Calculated properties

- calcium dichloride (Fm-3m, #225): PBEsol volume 24.2 Å³ per atom [lab value: CaCl2 (Pnnm): volume = 28.09 Å³/atom (diffraction)]
- CdMnTe2 (Cm, #8), +0.75% uniaxial strain along [010]: PBEsol (remark: doubtful) hole mass (harmonic mean over directions) 0.376 m_e
- ErRh3C (Pm-3m): revPBE+U volume 14.6 Å³ per atom
- RuNbO4 (Cmmm, #65): PBEsol density of states within about 0.4 eV of the Fermi level 0.639 states/eV per atom, highest zone-centre vibration of the computed cell 686.6 cm⁻¹, largest spin moment on one atom 0.234 μB
- Co2GaAl (P4/mmm, #123), +1.6% biaxial strain in the (100) plane, other dimensions held: PBE mean distance to the nearest neighbour 2.507 Å, shortest distance from Co to its first shell of neighbours 2.506 Å, longest distance from Co to its first shell of neighbours 2.511 Å
- aluminium nitride, +1.6% biaxial strain in the (10-10) plane: CHGNet 0.3.0+D3(BJ) (machine-learned potential) energy relative to the unstrained cell 4.511 meV/atom, mean in-plane stress, positive in tension 4.659 GPa
- zinc-blende InP (F-43m), +2% biaxial strain in the (001) plane: GFN1-xTB (tight binding) volume 27.1 Å³ per atom [lab value: unstrained InP (F-43m): volume = 25.27 Å³/atom (diffraction)]
- NbW2CN2 (P3m1), at 8 GPa: PBE density of states within about 0.4 eV of the Fermi level 0.515 states/eV per atom
- diantimony triselenide (Pnma, #62): HSE06@PBE theoretical band gap 1.19 eV [lab value: band gap = 1.2 eV (300 K)]
- yttrium nickel borocarbide (I4/mmm, #139): PBE density of states within about 0.2 eV of the Fermi level 0.503 states/eV per atom
- scandium orthoaluminate (R3c, #161), -1.6% biaxial strain in the (0001) plane: LDA theoretical band gap 4.92 eV
- Au5Ga (R32, #155): PBE energy of formation -0.07 eV per atom
- Li4CuAsF3 (P6/mmm, #191), +1.2% shear strain between [0001] and [11-20]: PBEsol density of states within about 0.2 eV of the Fermi level 0.446 states/eV per atom, energy relative to the unstrained cell 0.013 meV/atom, shear stress 0.036 GPa
- Al4Se3S (P3m1, #156), -3% biaxial strain in the (0001) plane: LDA hole mass (harmonic mean over directions) 0.443 m_e
- ZnFe2Se4 (Fd-3m, #227), no spin: PBEsol (remark: doubtful: it includes the strain energy of another functional's geometry) energy relative to the ferromagnetic start 26.60 meV per Fe atom
- alpha-lithium metagallate (R-3m, #166), +1.2% uniaxial strain along [11-20]: r2SCAN (remark: doubtful) hole mass (harmonic mean over directions) 1.612 m_e
- Hf2CSi (R-3m, #166), at 8 GPa: PBE density of states within about 0.2 eV of the Fermi level 0.321 states/eV per atom
- AlNbC2 (P63mc), on the lattice of GaNbC2: MACE-MPA-0+D3(BJ) (machine-learned potential) lowest optical phonon at the zone centre (negative if imaginary) 69.49 cm⁻¹
- CdInGaSe4 (I-4), -1.5% biaxial strain in the (110) plane: PBE volume 27.8 Å³ per atom
- CrFe4As2 (P4_2/mnm, #136): PBE lattice constant a 6.874 Å, lattice constant c 3.866 Å
- YGaAl4N6 (Cm, #8), +0.5% biaxial strain in the (001) plane: PBE0@PBE theoretical band gap 4.60 eV
- TaNbB2 (Amm2, #38), +1% uniaxial strain along [100]: PBEsol longest distance from Ta to its first shell of neighbours 2.550 Å, mean transverse strain -0.224 %
- K2Ca2AsP (P4mm): PBE (remark: without LO-TO splitting) top optical phonon 234 cm⁻¹
- Mo4Se5S3 (Cm, #8), +1% uniaxial strain along [010], other dimensions held: r2SCAN+D3(BJ) hole mass (harmonic mean over directions) 0.829 m_e, energy relative to the unstrained cell 1.070 meV/atom, uniaxial stress, positive in tension 1.946 GPa
- bismuth tellurium chloride (P6_3mc, #186): PBEsol+D3(BJ) theoretical band gap 1.13 eV [lab value: band gap = 0.7 eV (polar hexagonal layered, optical spectroscopy)]
- Li2SrSnS4 (I-42m, #121), +2.4% uniaxial strain along [100], other dimensions held: GW (G₀W₀@PBE) theoretical smallest direct gap 3.961 eV [lab value: unstrained Li2SrSnS4 (tetragonal, I-42m): band gap = 3.1 eV]
- Zn3SeTe2 (P3m1, #156): PBE+D3 volume 26.8 Å³ per atom
- NiCu9Al2 (P-3m1, #164), at 2.5 GPa: rev-vdW-DF2 volume 12.1 Å³ per atom
- NbMo (Cmmm, #65): PBE longest distance from Nb to its first shell of neighbours 2.808 Å
- copper monoxide (P4_2/mmc, #131), +0.5% biaxial strain in the (001) plane: r2SCAN density of states within about 0.2 eV of the Fermi level 0.541 states/eV per atom, mean Fermi velocity 3.037 10⁵ m/s
- ZrTi3Si2Ge2 (Pm, #6), at 4 GPa: r2SCAN lattice constant a 5.101 Å, lattice constant b 3.651 Å, lattice constant c 7.196 Å, density 5.768 g/cm³, mean distance to the nearest neighbour 2.527 Å, shortest distance from Si to its first shell of neighbours 2.383 Å
- HfVO4 (I-4m2, #119), -2% biaxial strain in the (001) plane: PBE lattice constant a 3.797 Å, lattice constant c 10.36 Å, density 6.525 g/cm³, mean distance to the nearest neighbour 1.959 Å, shortest distance from O to its first shell of neighbours 1.938 Å, longest distance from O to its first shell of neighbours 2.199 Å